First-principles data

Compound  Space group  Case  Theory  Remark  Result  experiment
Ca3Mn2O7  Cmcm  -3.6% biaxial strain in the (001) plane  r2SCAN  -  net magnetic moment μ 0.5 μB/atom  -
LaSnAlTiO6  #216  -3.6% [001] uniaxial strain  PBE  -  directional harmonic mean hole mass ⟨1/mh*⟩⁻¹ 0.534 m0  -
SnSi6Ge7  C2  -0.5% biaxial strain in the (100) plane  PBE  doubtful: it includes the strain energy of another functional's geometry  energy relative to the unstrained structure 3.067 meV/atom  -
Ca2AgSn  #38  -1.6% [001] uniaxial strain  PET-OMAD-S (machine-learned potential)  -  volume per atom 27 Å³ per atom  -
CdFeOS  #160  -  PBEsol  doubtful  formation energy from the elements -0.5 eV atom⁻¹  -
SnGeSi6  P-42m  at 2 GPa  r2SCAN  without LO-TO splitting  highest phonon wavenumber at q = 0 (without LO–TO splitting) 488 1/cm  -
hcp Sn  P63/mmc  at 4.5 GPa  BLYP  without LO-TO splitting  highest phonon wavenumber at q = 0 (without LO–TO splitting) 88 1/cm  Sn (beta-Sn, body-centred tetragonal, I41/amd) at ambient pressure: highest zone-centre phonon 125.1 cm⁻¹ (300 K, Raman scattering)
silver nitrite  #44  [100] axis strained by +2.4%, remaining dimensions unchanged  rVV10  -  theoretical min. direct gap 1.710 eV  -
B4 magnesium selenide  -  -  PBE  -  volume per atom 27 Å³ per atom  -
Ba2SbNbTe6  #164  under an applied pressure of 3 GPa  r2SCAN  -  volume per atom 33 Å³ per atom  -
InGaSe3  #155  -  PBEsol  -  formation energy from the elements -0.4 eV atom⁻¹  -
AuAgMg2  #225  -  LAK  -  theoretical bandgap energy 0.0 eV  -
MnCo4Ni3  #115  +2% [001] uniaxial strain  PBEsol  -  cell parameter a 3.481 Å; cell parameter along the c axis 7.042 Å; volumetric mass density 9.084 g/cm³; ⟨dNN⟩ 2.438 Å; shortest Co–X distance (X in the first shell) 2.418 Å; longest Co–X distance (X = first-shell neighbor) 2.534 Å  -
Mg2CdSnO4  #6  under an applied pressure of 4 GPa  rev-vdW-DF2  doubtful: the cells may differ in a second way, such as a distortion that only some of them made, so their differences needn't come from the stated change  volume per atom 12 Å³ per atom  -
Cs2AgInI6  #225  -  HSE06  -  theoretical bandgap energy 0.2 eV  -
Ca2PdO3  Immm  -  MACE-MPA-0 (machine-learned potential)  -  volume per atom 13 Å³ per atom  -
rock-salt InN  Fm-3m  -1.5% biaxial strain in the (001) plane  RPBE  -  volume per atom 13 Å³ per atom  unstrained InN (P63mc): volume 15.39 Å³/atom (diffraction)
Ga3AlAs4  Cm  -  LDA  -  mean As-site bond distance (CN = 4) 2.432 Å  -
BiSi3  #229  +2% (001) biaxial strain  r2SCAN  -  volume per atom 22 Å³ per atom  -
Co2NiSi6  #164  -  PBEsol  -  cell parameter a 3.773 Å; cell parameter along the c axis 9.191 Å; volumetric mass density 5.056 g/cm³; ⟨dNN⟩ 2.283 Å  -
Pt3Ni5Ge3Si5  #6  +0.5% (001) biaxial strain  SevenNet-l3i5 (machine-learned potential)  -  volume per atom 14 Å³ per atom  -
Cd4SSeTe2  #156  ordered P3m1 structure with 20% unlike-atom pairs  PBE  -  cell parameter a 4.487 Å; cell parameter along the c axis 14.66 Å; volumetric mass density 5.300 g/cm³; ⟨dNN⟩ 2.708 Å  -
tungsten phosphide  #109  -  MACE-MPA-0 (machine-learned potential)  -  volume per atom 14 Å³ per atom  WP (Pnma): volume 14.39 Å³/atom (diffraction)
cubic CaZrO3  Pm-3m  at 1.5 GPa  PET-OMat-S (machine-learned potential)  -  softest optical mode frequency at q = 0 (negative if unstable) -169.3 1/cm  -